First-principles data

* Sc2PdBa3O7 in P4/mmm, tetragonal: hybrid DFT (HSE06) theoretical energy gap 0.26 eV
* (0001) Ca6CBi2 surface in P-3m1, trigonal: DFT (r2SCAN) work function Φ 2.90 eV
* Ga2CaP2 in R-3m, rhombohedral: HSE06 with spin-orbit coupling where it matters, over all directions CBM effective mass 0.34 m_0
* PtRb2 in Pn-3m, cubic: r2SCAN+rVV10 total magnetic moment per atom 0.00 Bohr magnetons per atom
* wurtzite AlN, temperature: 300, grain: 20: DFT (r2SCAN) phonon thermal conductivity κph in the direction where it is highest, from the Boltzmann equation with r2SCAN at 300 K 349.41 W m-1 K-1, average lattice thermal conductivity κL at 300 K without isotope scattering (Boltzmann transport equation, r2SCAN) 337.18 W m-1 K-1, Γ_4ph/Γ_total of heat-carrying phonons at 300 K (r2SCAN, BTE) 2.0 %, Λ50 at 300 K (phonon BTE, r2SCAN) 273.3 nm, κL along a at 300 K (BTE, r2SCAN) 349.41 W m-1 K-1, κ_lat,b (300 K, BTE, r2SCAN) 349.41 W m-1 K-1; vs measured: thermal conductivity 2.5 W/(cm K) (single crystal, 300 K, grown by sublimation)
* Ge4Se3S in R3m, rhombohedral: hybrid DFT (HSE06) theoretical energy gap 0.45 eV; vs measured: GeS0.25Se0.75 (alloy, Pnma): band gap 1.27 eV (nanostructure, diffuse reflectance)
* Al2AcLaO6 in P4/mmm, tetragonal: DFT (r2SCAN) Debye average elastic wave velocity (vm) 4.68 km/s, fastest elastic wave speed in any crystal direction 7.53 km/s, lowest elastic wave velocity along any direction 3.63 km/s, Zac (polycrystalline) 54.8 MRayl, minimum lattice thermal conductivity at 300 K (Cahill model) 1.37 W m-1 K-1
* AlGaOs in Fdd2, orthorhombic: DFT (r2SCAN) total magnetic moment per atom 0.00 Bohr magnetons per atom
* SnNa2GeBr6 in R3, rhombohedral: r2SCAN+rVV10 maximum thickness-mode coupling k_t² for longitudinal bulk acoustic waves 39.9 %, piezoelectric charge coefficient d33 along the direction of its maximum 62.4 pC/N, piezoelectric coefficient e33 along the direction of its maximum 0.98 C/m², highest e31,f of a substrate-clamped film 0.34 C/m², maximum longitudinal piezoelectric voltage coefficient 422.3 mV m/N, (e31,f²/ε)_max 0.9 GPa
* Nb2NaRbSe4 in P-3m1, trigonal, start: r²SCAN, carriers: electrons: G0W0@r2SCAN, with spin-orbit coupling where it matters, at 300 K G0W0 electron density-of-states effective mass 3.71 m_0
* zinc-blende BeSe: an optimally tuned hybrid (PBE-based, with a spin-orbit correction) min. direct gap minus Eg (optimally tuned hybrid DFT) 2.07 eV
* La7Mg2N8 in P63/mmc: Meep, on r2SCAN wire-grid extinction ratio (ER) at λ = 193 nm 38.2 dB, transmittance of the wire-grid polariser at a wavelength of 193 nm 26 %
* NiZnPr2O6 in P21/c, monoclinic: DFT (r2SCAN) (remark: 4f moments left out) total magnetic moment per atom 0.00 Bohr magnetons per atom
* (010) Hf3NdS6 surface in Cmcm, orthorhombic: r2SCAN+rVV10 surface formation energy 0.78 J/m2
* BiGd3O3 in C2/m, monoclinic: DFT (r2SCAN) K0 98 GPa
* NiWO9P2 in Pnma, orthorhombic: derived from Berry phases for the Born charges (r2SCAN+U) maximum principal-axis Born charge Z* for W 7.17 e